First-principles data

## GaBNAs (space group P-6m2)
PBE+D3(BJ) results
lowest Γ-point phonon frequency excluding acoustic modes (imaginary reported as negative): 23.50 cm⁻¹

## LaBiAl2O6 (space group I-42m)
PBEsol results
lowest Γ-point phonon frequency excluding acoustic modes (imaginary reported as negative): -123.1 cm⁻¹

## FeSe2 (space group Pa-3)
MACE-MPA-0 (machine-learned potential) results
lowest Γ-point phonon frequency excluding acoustic modes (imaginary reported as negative): 122.8 cm⁻¹

## Ta2Ir3Pt3B2 (space group P4mm)
MACE-MPA-0 (machine-learned potential) results
lowest Γ-point phonon frequency excluding acoustic modes (imaginary reported as negative): -55.12 cm⁻¹

## trigonal Zn3CuO4 (space group P3m1, #156)
MACE-MPA-0 (machine-learned potential) results
lowest Γ-point phonon frequency excluding acoustic modes (imaginary reported as negative): 53.33 cm⁻¹

## hexagonal CdKCO3F (space group P-6m2, #187)
r2SCAN results
lowest Γ-point phonon frequency excluding acoustic modes (imaginary reported as negative): -216.5 cm⁻¹
average electronic part of the relative permittivity: 2.627
zero-frequency electronic refractive index (directional average): 1.621

## tetragonal AgHf2 (space group I4/mmm, #139)
CHGNet 0.3.0 (machine-learned potential) results
remark: doubtful: it relaxed to a cell whose proportions differ from the given one's by over 8%
lowest Γ-point phonon frequency excluding acoustic modes (imaginary reported as negative): 73.22 cm⁻¹

## Ca2TiCoO6 (space group P4/mmm)
PET-OMat-S (machine-learned potential) results
lowest Γ-point phonon frequency excluding acoustic modes (imaginary reported as negative): -180.8 cm⁻¹

## cubic In3ScN4 (space group Pm-3m, #221), uniaxially strained by +2.4% along [111]
PBE results
lowest Γ-point phonon frequency excluding acoustic modes (imaginary reported as negative): 112.3 cm⁻¹

## trigonal Ga2CaSi2O8 (space group P-3c1, #165)
MACE-MPA-0 (machine-learned potential) results
lowest Γ-point phonon frequency excluding acoustic modes (imaginary reported as negative): 58.68 cm⁻¹

## trigonal GaInP2 (space group P3m1, #156)
PBEsol results
lowest Γ-point phonon frequency excluding acoustic modes (imaginary reported as negative): 59.45 cm⁻¹

## hexagonal FeLiN (space group P63mc, #186), uniaxially strained by -0.75% along [0001]
vdW-DF-C09 results
lowest Γ-point phonon frequency excluding acoustic modes (imaginary reported as negative): 75.47 cm⁻¹

## trigonal GeSi2 (space group P-3m1, #164), uniaxially strained by -1.2% along [1-100]
PET-MAD-S 1.6 (machine-learned potential) results
lowest Γ-point phonon frequency excluding acoustic modes (imaginary reported as negative): 76.48 cm⁻¹

## HfZrSi2O8 (space group P-4m2)
PBEsol results
lowest Γ-point phonon frequency excluding acoustic modes (imaginary reported as negative): 67.79 cm⁻¹
average electronic part of the relative permittivity: 4.008
zero-frequency electronic refractive index (directional average): 2.002
optical birefringence (extraordinary minus ordinary): 0.048

## wurtzite indium mononitride, (11-20) in-plane biaxial strain of -1.5%
PBEsol results
lowest Γ-point phonon frequency excluding acoustic modes (imaginary reported as negative): 81.71 cm⁻¹

## ZrO2 (space group P42/nmc), -1% biaxial strain in the (110) plane
PBEsol results
lowest Γ-point phonon frequency excluding acoustic modes (imaginary reported as negative): 136.3 cm⁻¹
average electronic part of the relative permittivity: 5.622
zero-frequency electronic refractive index (directional average): 2.371
measured: ZrO2 (tetragonal, P42/nmc): refractive index 2.05 (film, visible region, approximate); unstrained ZrO2 (tetragonal, P42/nmc): electronic permittivity 4.9 (average over directions)

## orthorhombic Sc2ZnS2Se2 (space group Cmm2, #35)
SevenNet-0+D3(BJ) (machine-learned potential) results
lowest Γ-point phonon frequency excluding acoustic modes (imaginary reported as negative): 68.66 cm⁻¹

## CaSc2ZrO6 (space group R32)
MACE-MPA-0 (machine-learned potential) results
lowest Γ-point phonon frequency excluding acoustic modes (imaginary reported as negative): -254.6 cm⁻¹

## trigonal InScGeS (space group P3m1, #156)
r2SCAN+rVV10 results
lowest Γ-point phonon frequency excluding acoustic modes (imaginary reported as negative): 75.40 cm⁻¹

## w-BN (space group P63mc)
PET-OMat-S (machine-learned potential) results
lowest Γ-point phonon frequency excluding acoustic modes (imaginary reported as negative): 457.3 cm⁻¹

## rhombohedral Zn3Mg4O7 (space group R3m, #160)
rigid-ion Morse (force field) results
lowest Γ-point phonon frequency excluding acoustic modes (imaginary reported as negative): 76.76 cm⁻¹

## tetragonal Pb3S2Se (space group I4/mmm, #139), (001) in-plane biaxial strain of +0.5%
PBEsol results
lowest Γ-point phonon frequency excluding acoustic modes (imaginary reported as negative): 20.19 cm⁻¹

## 4H-carborundum, (0001) in-plane biaxial strain of -1.2%
PBEsol results
lowest Γ-point phonon frequency excluding acoustic modes (imaginary reported as negative): 188.3 cm⁻¹
average electronic part of the relative permittivity: 7.169
zero-frequency electronic refractive index (directional average): 2.678
optical birefringence (extraordinary minus ordinary): 0.077
measured: SiC (4-layer polytype, P63mc): size of the birefringence 0.0543 (doped, at 584 nm, interference fringes in a prism); unstrained SiC (4H, P63mc): electronic permittivity 6.56 (in the basal plane), refractive index 2.712

## trigonal AuAg2I3 (space group P-3m1, #164)
PET-OMat-S (machine-learned potential) results
lowest Γ-point phonon frequency excluding acoustic modes (imaginary reported as negative): -38.66 cm⁻¹

## MgAl2O4 spinel (space group Fd-3m), -1% biaxial strain in the (001) plane
PBEsol results
lowest Γ-point phonon frequency excluding acoustic modes (imaginary reported as negative): 251.8 cm⁻¹
average electronic part of the relative permittivity: 3.077
zero-frequency electronic refractive index (directional average): 1.754
optical birefringence (extraordinary minus ordinary): 0.006
measured: unstrained MgAl2O4 (Fd-3m): electronic permittivity 3 (from n squared); unstrained MgAl2O4 (spinel, Fd-3m): refractive index 1.718 (at 589 nm, red gem spinel)

## Nb2O5 (space group Pbam), -0.5% uniaxial strain along [010]
PBEsol results
lowest Γ-point phonon frequency excluding acoustic modes (imaginary reported as negative): 56.82 cm⁻¹
average electronic part of the relative permittivity: 4.429
zero-frequency electronic refractive index (directional average): 2.104
measured: unstrained Nb2O5 (B, C2/c): refractive index 2.64 (at 632.8 nm)

## hexagonal lanthanum tribromide (space group P63/m, #176), (0001) in-plane biaxial strain of +1.2%
PBEsol results
lowest Γ-point phonon frequency excluding acoustic modes (imaginary reported as negative): 71.42 cm⁻¹
average electronic part of the relative permittivity: 4.587
zero-frequency electronic refractive index (directional average): 2.142
optical birefringence (extraordinary minus ordinary): 0.107
measured: LaBr3 (P63/m): refractive index 2.1 (Ce-doped)

## trigonal Ga3P2As (space group P3m1, #156), fixed In3P2As cell
LDA results
lowest Γ-point phonon frequency excluding acoustic modes (imaginary reported as negative): 66.43 cm⁻¹

## Ca2CdSnF8 (space group P4mm)
PET-MAD-S 1.6+D3(BJ) (machine-learned potential) results
lowest Γ-point phonon frequency excluding acoustic modes (imaginary reported as negative): -95.54 cm⁻¹

## ScInN2 (space group R-3m)
PET-OMAD-S+D3(BJ) (machine-learned potential) results
lowest Γ-point phonon frequency excluding acoustic modes (imaginary reported as negative): 157.9 cm⁻¹

## trigonal Mo2W (space group P-3m1, #164)
PET-OMAD-S (machine-learned potential) results
lowest Γ-point phonon frequency excluding acoustic modes (imaginary reported as negative): 173.2 cm⁻¹

## orthorhombic PtCoFe6 (space group Amm2, #38)
EAM (force field) results
lowest Γ-point phonon frequency excluding acoustic modes (imaginary reported as negative): 97.10 cm⁻¹